First-principles data

cubic Ni3ScO3N [Pm-3m, No. 221] / DFT-r2SCAN / E_form -1.44 eV per atom
tetragonal Th3Pt3Bi4 [I4mm, No. 107] / DFT-HSE06 / calculated E_g 0.00 eV
CoTi2O5 [Cmcm] / DFT-r2SCAN / mass per unit volume 4.29 g cm⁻³ / signed distance to the hull of all other phases (positive above) -2 meV atom⁻¹ / E_coh per atom 6.33 eV per atom
orthorhombic Rb2PdBi2 [Cmcm, No. 63] / r2SCAN+rVV10 / average volume per atom 36.3 Å³/atom
cubic Na3CaCl3 [Pm-3m, No. 221] / r2SCAN+rVV10 / average volume per atom 26.5 Å³/atom
Mn2FeCl6 [P21212] / r2SCAN+U+rVV10 / E_form -1.48 eV per atom
rhombohedral Li8Ga3 [R-3m, No. 166] / derived from the RPA on formation and cohesion (on PBEsol's orbitals) / RPA-calculated energy of formation per atom of lithium -0.32 eV
La3YO6 [P3m1] / DFT-r2SCAN / mass per unit volume 6.36 g cm⁻³ / signed distance to the hull of all other phases (positive above) 38 meV atom⁻¹ / E_coh per atom 6.98 eV per atom
monoclinic Ti2O3 [C2/c, No. 15] / r2SCAN+U / average volume per atom 10.7 Å³/atom [experiment: Ti2O3 (R-3c): volume 10.44 Å³/atom (diffraction)]
cubic Cs2TlLuF6 [Fm-3m, No. 225] / DFT-HSE06 / calculated minimum direct band gap 6.29 eV
monoclinic Si2O3ClF [Pc, No. 7] / r2SCAN+rVV10 / energy cost of exfoliation per unit area (ΔE_exf) 8.9 meV Å⁻² / single-layer E_vac − E_VBM (E_vac − E_F for a metal) 8.68 eV / total magnetic moment per area of an isolated single layer 0 μB per nm² / calculated difference between the minimum direct gap and the fundamental band gap of the freestanding monolayer 0.05 eV / calculated band gap shift of the free-standing single layer relative to the bulk 0.35 eV
hexagonal Hf5Si3 [P6_3/mcm, No. 193] / DFT-PBE / mass per unit volume 10.92 g cm⁻³ / signed distance to the hull of all other phases (positive above) 35 meV atom⁻¹ / E_coh per atom 6.46 eV per atom / density of states at the Fermi level 0.41 per eV per atom [experiment: density 10.83 g/cm³ (Mn5Si3 type)]
monoclinic KMn2FeS4 [C2/m, No. 12] / DFT-r2SCAN / net magnetization 0.00 μB/atom
Li2Cu4AlSi [P4/mmm] / derived from the RPA on formation and cohesion (on PBEsol's orbitals) / RPA-calculated energy of formation per atom of lithium -0.81 eV
orthorhombic CaHfF6 [Cmcm, No. 63] / DFT-r2SCAN / net magnetization 0.00 μB/atom
monoclinic CrSn2 [C2/c, No. 15], spin polarization neglected / DFT-PBE / mass per unit volume 8.18 g cm⁻³ / E_coh per atom 3.33 eV per atom / density of states at the Fermi level 0.97 per eV per atom
tetragonal ReAlSi [I4mm, No. 107] / DFT-r2SCAN / shear modulus μ 183 GPa / tensile modulus 432 GPa
Tl2P2S6 [Immm] / r2SCANh / calculated minimum direct band gap 2.69 eV / mass per unit volume 4.29 g cm⁻³ / signed distance to the hull of all other phases (positive above) -40 meV atom⁻¹
monoclinic Li17Cr7O24 [C2, No. 5] / DFT-r2SCAN (remark: the magnetic order is undecided) / net magnetization 0.23 μB/atom
LiOH·3H2O [P63] / r2SCAN+D4 / net magnetization 0.00 μB/atom
tetragonal LiMgFeF6 [P4_2nm, No. 102] / DFT-PBE / maximum on-site magnetic moment 3.94 μB / μ_0M_s 0.00 T / E(lowest non-FM order) − E(FM) -1 meV per magnetic atom
orthorhombic K2RuNbO6 [Fmm2, No. 42] / DFT-r2SCAN / average volume per atom 13.3 Å³/atom
rhombohedral CaBi2Te2Se2 [R-3m, No. 166] / HSE06 with spin-orbit coupling / calculated E_g 0.29 eV
hexagonal Lu3Pd3Ge2Si [P-62m, No. 189] / DFT-PBE / E_form -0.94 eV per atom